DFT results

## K₂CdZnAs₂ (P-6m2, #187)
WC results
calculated electronic band gap: 0.0 eV

## BiSbS₃, sheet
DFT-PBE results
calculated electronic band gap: 0.9 eV

## Ge₅Se₂Te₃ (R-3m, #166), under 0.5 GPa
DFT-PBEsol results
remark: doubtful: the gap is so narrow that the bands may be crossed or inverted
calculated electronic band gap: 0.0 eV

## LiPt₆Pd (P4/mmm, #123), -1% [001] uniaxial strain
DFT-PBEsol results
calculated electronic band gap: 0.0 eV

## Al2S3 (R-3), on the lattice of Cr2S3
B3LYP results
calculated electronic band gap: 3.3 eV
observed: unstrained Al2S3 (P61): band gap 4.1 eV

## Sr₃Zr₂SnO₉ (P4/mmm, #123), under 4 GPa
HSE06@PBE results
calculated electronic band gap: 4.9 eV

## ZrMoTe₈ (P422, #89)
DFT (LDA) results
calculated electronic band gap: 0.0 eV

## fluorite-type NiSi₂, under 8 GPa
DFT-PBE results
calculated electronic band gap: 0.0 eV

## hexagonal GaN, uniaxially strained by +2.4% along [1-100], zero transverse strain
HSE06@PBE results
calculated electronic band gap: 3.0 eV
observed: unstrained GaN (wurtzite, P63mc): band gap 3.4 eV (optical)

## CsCl-type CsBr
WC+SOC results
calculated electronic band gap: 3.9 eV
observed: band gap 7.3 eV

## 1T-PtSe2 (P-3m1), at 2 GPa
vdW-DF-cx results
calculated electronic band gap: 0.0 eV
observed: PtSe2 (1T, P-3m1): band gap 0.62 eV (film, bilayer, scanning tunneling spectroscopy)

## MnSe (P6₃/mmc, #194)
HSEsol results
calculated electronic band gap: 1.5 eV
observed: MnSe (NaCl type, Fm-3m): band gap 2.5 eV

## GaInN₂ (R-3m, #166), -2.4% equibiaxial strain in (0001)
HSE06@PBE results
calculated electronic band gap: 1.8 eV
observed: In0.5Ga0.5N (alloy, wurtzite, P63mc): band gap 1.75 eV (film, 295 K, optical absorption)

## SnZnTe2 (R-3m), on the lattice of PbZnTe2
DFT (LDA) results
calculated electronic band gap: 0.0 eV

## α-Ta5Si3 (I4/mcm), +0.5% biaxial strain in the (110) plane
DFT-PBE results
calculated electronic band gap: 0.0 eV
observed: unstrained Ta5Si3 (I4/mcm): band gap 0 eV (metallic, no gap)

## wurtzite MgO (P63mc)
DFT-PBE results
calculated electronic band gap: 3.5 eV
observed: MgO (NaCl type, Fm-3m): band gap 8.0 eV

## NiCuSi₂ (Pmn2₁, #31)
rSCAN results
calculated electronic band gap: 0.0 eV

## Hf₃Nb₂Te₁₀ (P-3m1, #164), at the lattice parameters of Hf₃V₂Te₁₀
PBE+D3(BJ) results
calculated electronic band gap: 0.0 eV

## LaTaO₄ (P-4m2, #115), at the lattice parameters of LuTaO₄
HSE06@PBE results
calculated electronic band gap: 3.3 eV

## WMoS₄ (R3m, #160)
PBE+D3(BJ) results
calculated electronic band gap: 0.8 eV
observed: Mo0.5W0.5S2 (R3m): band gap 2.2 eV (nanostructure, 1 layer, 295 K, scanning tunnelling spectroscopy)

## BaSrZr₂O₆ (P4/mmm, #123)
B3LYP results
calculated electronic band gap: 5.2 eV

## Pb2HfZrO6 (I4mm), -2% biaxial strain in the (110) plane
r2SCAN+rVV10 results
calculated electronic band gap: 2.6 eV

## SnGeTe2 (C2/m), +1.5% biaxial strain in the (100) plane
mBJ results
calculated electronic band gap: 0.4 eV

## NbW₃Te₈ (P-6m2, #187)
rev-vdW-DF2 results
calculated electronic band gap: 0.0 eV

## In₂GeSiO₇ (Cm, #8)
WC results
calculated electronic band gap: 2.1 eV

## tetragonal PbTiO3 (P4mm), +1.6% uniaxial strain along [110]
GLLB-SC results
calculated electronic band gap: 3.1 eV

## SnNbS₂Se₂ (P3m1, #156), under 2 GPa
r2SCAN+rVV10 results
calculated electronic band gap: 0.0 eV

## Ga₄AlBN₆ (Cm, #8)
WC results
calculated electronic band gap: 2.6 eV

## MoAlB MAB phase, under 15 GPa
rev-vdW-DF2 results
calculated electronic band gap: 0.0 eV
observed: MoAlB (Cmcm) at ambient pressure: band gap 0 eV (metallic, no gap)

## GaAl₂BN₄ (P-6m2, #187), under 4 GPa
HSE06+D3(BJ) results
calculated electronic band gap: 3.2 eV

## HfSiC₂ (R3m, #160), +0.75% equibiaxial strain in (0001)
HSE06@PBE results
calculated electronic band gap: 2.1 eV

## AgIn (C2/m), -1.5% biaxial strain in the (001) plane
r2SCAN+SOC results
calculated electronic band gap: 0.0 eV